Computed values

We ran PBEsol+D3(BJ) on Bi₂O₂Se (space group No. 139) (uniaxially strained by -0.8% along [001]) (remark: without LO-TO splitting) and found that its top zone-centre optical mode is 466 cm⁻¹.

When MnIr6Ni5 (space group P4/mmm) is calculated with PET-OMat-S (machine-learned potential) (remark: without LO-TO splitting), the top zone-centre optical mode is 274 cm⁻¹.

Experimentally, MgTiO3 (R-3) has a highest zone-centre phonon of 714 cm⁻¹ (powder, 293 K, Raman spectroscopy). When MgTiO3 (space group P4mm) is calculated with LDA (remark: without LO-TO splitting), the top zone-centre optical mode is 802 cm⁻¹.

We ran PBE on Ga5AlP4As2 (space group P3m1) (remark: without LO-TO splitting) and found that its top zone-centre optical mode is 442 cm⁻¹.

We ran LDA on Cd₃S₂Se (space group No. 156) (remark: without LO-TO splitting) and found that its top zone-centre optical mode is 302 cm⁻¹.

When rock-salt MgSe (space group No. 225) ((111) biaxial strain, ε = +2.4%) is calculated with PBEsol (remark: without LO-TO splitting), the top zone-centre optical mode is 171 cm⁻¹.

When YOI (space group P4/nmm) (on the lattice of LaOI) is calculated with PBE+D3(BJ) (remark: without LO-TO splitting), the top zone-centre optical mode is 444 cm⁻¹.

When ScBa2TaO6 (space group Pmm2) is calculated with SevenNet-l3i5 (machine-learned potential) (remark: without LO-TO splitting), the top zone-centre optical mode is 717 cm⁻¹.